When ZrPtS₂Se₂ in P3̄m1, No. 164 is calculated with rev-vdW-DF2 (remark: doubtful: the gap is so narrow that the bands may be crossed or inverted), the calculated electronic band gap is 0.08 eV.
We ran r2SCAN meta-GGA on an atomically thin sheet of hafnium trisulfide and found that its calculated electronic band gap is 1.51 eV.
When germanium monosulfide in R3m, No. 160 is calculated with rSCAN, the calculated electronic band gap is 0.50 eV. In experiments on GeS (Pnma), the band gap is 1.8 eV (300 K).
We ran HSE06@PBE on potassium orthostannate in P1̄, No. 2 (-1.5% biaxial strain parallel to (001), zero out-of-plane strain) and found that its calculated electronic band gap is 4.16 eV.
We ran HSE06 hybrid DFT on InGa₂Al₃As₂P₄ in P1, No. 1 and found that its calculated electronic band gap is 2.06 eV.
We ran WC on cubic perovskite lead metastannate in Pm3̄m, No. 221 and found that its calculated electronic band gap is 0.88 eV. Measurements on PbSnO3 (Fd-3m) find a band gap of 2.8 eV (powder, UV-vis diffuse reflectance).
We ran optB88-vdW on MoW₃Te₈ in Pm, No. 6 (ε_[100] = -1.2%, uniaxial) and found that its calculated electronic band gap is 0.00 eV.
When Al4Se3S in P3m1 (on the lattice of Ga4Se3S) is calculated with PBE+D3(BJ), the calculated electronic band gap is 1.03 eV.
When niobium pentoxide in Cmmm, No. 65 (uniaxial [100] strain of +2.4%, laterally clamped) is calculated with HSE06@PBE, the calculated electronic band gap is 3.33 eV. In the lab, unstrained Nb2O5 (orthorhombic, Pbam) shows a band gap of 3.5 eV.
When Al₅InWO₁₂ in P1, No. 1 (+1% biaxial strain parallel to (001), zero out-of-plane strain) is calculated with DFT (PBE), the calculated electronic band gap is 2.89 eV.
When In2AlGaN4 in Cm is calculated with HSE06@PBE, the calculated electronic band gap is 1.89 eV.
We ran r2SCAN meta-GGA on BaPbO3 in Imma and found that its calculated electronic band gap is 0.30 eV.